Calculations on CuSn2 [Fm-3m] with vdW-DF-cx yield a volume of 22.0 Å³ per atom.

With DFT-r2SCAN, we obtain for Zn2AlBiO6 [R3, rhombohedral] a volume of 10.8 Å³ per atom.

With mBEEF, we obtain for Al4PAsSb2 [R3m, rhombohedral] a volume of 25.3 Å³ per atom.

Calculations on SC16 GaAs [Pa-3] with DFT-HSE06 yield a volume of 21.1 Å³ per atom. When GaAs (F-43m) is measured, the volume is 22.59 Å³/atom (diffraction).

Calculations on Ca3SiO5 (C3S) [P-43m, cubic] with DFT-r2SCAN yield a volume of 13.6 Å³ per atom. In experiments on Ca3SiO5 (Cm), the volume is 13.36 Å³/atom (diffraction).

With rVV10, we obtain for P2Se [P21/m, monoclinic] (-0.75% (001) biaxial strain) a volume of 22.2 Å³ per atom.

With DFT-PBEsol, we obtain for C49 titanium disilicide [Cmcm, orthorhombic] a volume of 13.9 Å³ per atom. Experiment gives TiSi2 (Fddd) a volume of 14.14 Å³/atom (diffraction).

With DFT-r2SCAN, we obtain for CdSe (cadmium(II) selenide) [P3121, trigonal] a volume of 25.3 Å³ per atom. Measurements on CdSe (P63mc) find a volume of 28.05 Å³/atom (diffraction).

Calculations on Y2SeH4 [R-3m] with HSEsol yield a volume of 12.1 Å³ per atom.

Calculations on BaCd2O3 [Immm, orthorhombic] with r²SCAN+rVV10 yield a volume of 15.4 Å³ per atom.

Calculations on InGa4AlSb6 [P3m1, trigonal] (ε_[11-20] = -4.5%, uniaxial) with DFT-PBEsol yield a volume of 29.0 Å³ per atom.

Calculations on TiPt6Pd [P4/mmm, tetragonal] (-1% (001) biaxial strain) with MACE-MPA-0 (machine-learned potential) yield a volume of 15.3 Å³ per atom.

With DFT-r2SCAN, we obtain for RbCdIrBr4Cl2 [C2] a volume of 33.0 Å³ per atom.

Calculations on Ni4In5Sn3 [P-43m, cubic] with DFT-HSE06 yield a volume of 19.5 Å³ per atom.

With DFT (LDA), we obtain for 2H-elemental silicon (+1.5% (0001) biaxial strain) a volume of 20.1 Å³ per atom. Experiment gives unstrained Si (Fd-3m) a volume of 20.02 Å³/atom (300 K, diffraction).

With PET-MAD-S 1.6 (machine-learned potential), we obtain for Ti3Mo3Ge2Si [P-62m, hexagonal] (ε_[0001] = +1%, uniaxial) a volume of 15.5 Å³ per atom.